Simulation summary

PBEsol run on TiVO4 (Pc), biaxial ε∥ = +1.5%, (010) plane finished: volume per atom = 10.2 Å3/atom
PBEsol run on CoGe (cobalt monogermanide) (Pnma) finished: volume per atom = 12.6 Å3/atom
WC run on Cu (copper) (Fm-3m) finished: volume per atom = 11.4 Å3/atom; vs expt.: volume = 11.83 Å³/atom (diffraction)
PBE run on zinc-blende NbN (F-43m) finished: volume per atom = 13.6 Å3/atom; vs expt.: NbN (Fm-3m): volume = 10.47 Å³/atom (diffraction)
PBE run on Sr3Au2 (R-3) finished: volume per atom = 33.9 Å3/atom; vs expt.: volume = 32.59 Å³/atom (diffraction)
PET-MAD-S 1.6 (machine-learned potential) run on TaVO5 (Pm) finished: volume per atom = 12.4 Å3/atom; vs expt.: TaVO5 (Pnma): volume = 16.19 Å³/atom (diffraction)
PBE run on fcc cobalt metal, biaxial ε∥ = -2.4%, (001) plane finished: volume per atom = 10.8 Å3/atom; vs expt.: unstrained Co (Fm-3m): volume = 11.13 Å³/atom (diffraction)
PBEsol run on Re2CuGa (P4/mmm) finished: volume per atom = 13.5 Å3/atom
MACE-MPA-0 (machine-learned potential) run on Ag2ZnSnTe4 (I-42m), -3% strain applied along the [001] axis finished: volume per atom = 33.1 Å3/atom
PBEsol run on Ni2GeO4 (nickel orthogermanate) (Fd-3m) finished: volume per atom = 9.8 Å3/atom
SevenNet-l3i5 (machine-learned potential) run on Li3Ag (P63/mmc) finished: volume per atom = 17.0 Å3/atom
PBEsol run on Li8PtO6 (R-3), pressurized to 10 GPa finished: volume per atom = 7.7 Å3/atom